When MgPb2SnS4 (space group P2/m) is calculated with DFT (LDA), the volume is 22.6 Å³ per atom.

We ran DFT (PBEsol) on tetragonal Sc₂Y (space group I4/mmm) and found that its volume is 25.9 Å³ per atom.

When orthorhombic Mg₂ZrGeN₄ (space group Pmn2₁) is calculated with DFT (PBEsol), the volume is 12.8 Å³ per atom.

When triclinic YSbSe₄ (space group P1̄) (pressure: 0.5 GPa) is calculated with rVV10, the volume is 28.8 Å³ per atom.

We ran DFT (r2SCAN) on trigonal ordered Ba₀.₅Sr₀.₅CuZn (space group P3̄m1) and found that its volume is 24.9 Å³ per atom.

We ran DFT (PBEsol) on tetragonal ordered In₀.₂₅Ga₀.₅Al₀.₂₅As (space group I4̄2m) and found that its volume is 24.0 Å³ per atom.

We ran DFT (LDA) on trigonal CuNi₂InSb (space group P3m1) and found that its volume is 15.1 Å³ per atom.

We ran DFT (r2SCAN) on hexagonal Li₁₀N₃Br (space group P6̄m2) (+2% isotropic strain within the (0001) plane) and found that its volume is 13.4 Å³ per atom.

When tetragonal Pd₅Sn₇ (space group I4mm) (-3% uniaxial deformation along [100]) is calculated with hybrid DFT (HSE06), the volume is 20.8 Å³ per atom.

When orthorhombic ordered Cs₀.₂₅Rb₀.₂₅Li₀.₅I (space group Imm2) (-2% isotropic strain within the (100) plane) is calculated with DFT (r2SCAN), the volume is 40.7 Å³ per atom.

We ran hybrid DFT (HSE06) on orthorhombic Hf₂Nb₃Mo (space group Cmmm) and found that its volume is 18.9 Å³ per atom.

We ran hybrid DFT (HSE06) on trigonal LaAuSb (space group P3m1) and found that its volume is 26.9 Å³ per atom. Experimentally, LaAuSb (P63/mmc) has a volume of 26.13 Å³/atom (295 K, diffraction).